With DFT (LDA), we obtain for ordered CuBr0.75Cl0.25 (space group P-43m, cubic) a ΔEf of -0.44 eV/atom.
With DFT (r2SCAN), we obtain for MoSi2-type AlAu2 (space group I4/mmm, tetragonal) a ΔEf of -0.31 eV/atom. Measurements on AlAu2 (phase not stated) find a formation enthalpy of -25 kcal/mol (298 K).
With DFT (PBEsol), we obtain for CdPbCs2Br3Cl3 (space group Cmmm, orthorhombic) (remark: doubtful: it includes the strain energy of another functional's geometry) a ΔEf of -1.45 eV/atom.
Calculations on AgK2Sb (space group Cmcm, orthorhombic) with SCAN (remark: doubtful: it includes the strain energy of another functional's geometry) yield a ΔEf of -0.47 eV/atom.
Calculations on SnHfGe2Si2N8 (space group Pm, monoclinic) with PET-MAD-S 1.6 (machine-learned potential) yield a ΔEf of -0.68 eV/atom.
Calculations on β-Si3N4 (space group P63/m, hexagonal) with WC (remark: doubtful: it includes the strain energy of another functional's geometry) yield a ΔEf of -1.16 eV/atom. Measurements on it find a formation enthalpy of -828 kJ/mol (powder, 298.15 K, fluorine combustion calorimetry).
Calculations on Bi2Sb2SeTe5 (space group C2/m, monoclinic) with PET-MAD-S 1.6+D3(BJ) (machine-learned potential) yield a ΔEf of -0.25 eV/atom.
With DFT (PBE), we obtain for chalcopyrite CdGeAs2 (space group I-42d) a ΔEf of -0.10 eV/atom. In the lab, it shows a formation enthalpy of -64.8 kJ/mol.
With DFT (r2SCAN), we obtain for AuIn2AgSn (space group Amm2) (remark: doubtful: it includes the strain energy of another functional's geometry) a ΔEf of 0.03 eV/atom.
With vdW-DF-cx, we obtain for Cu2Co3 (space group Immm, orthorhombic) (remark: doubtful: it includes the strain energy of another functional's geometry) a ΔEf of 0.12 eV/atom.
Calculations on SnHfSrBaO6 (space group I-4, tetragonal) with DFT (PBEsol) yield a ΔEf of -2.92 eV/atom.
With r2SCAN+D3(BJ), we obtain for spinel Sc2ZnO4 a ΔEf of -3.22 eV/atom.
With DFT (r2SCAN), we obtain for HfZrO4 (space group P21) a ΔEf of -3.77 eV/atom.
Calculations on SnGeSeTe (space group Pmc21, orthorhombic) with rev-vdW-DF2 yield a ΔEf of -0.22 eV/atom.
Calculations on PdNi3Ge2Si2 (space group Pm, monoclinic) with PET-OMat-S (machine-learned potential) yield a ΔEf of -0.37 eV/atom.
With PET-OMAD-S (machine-learned potential), we obtain for Sn2Cu2La (space group P4/nmm, tetragonal) a ΔEf of -0.48 eV/atom.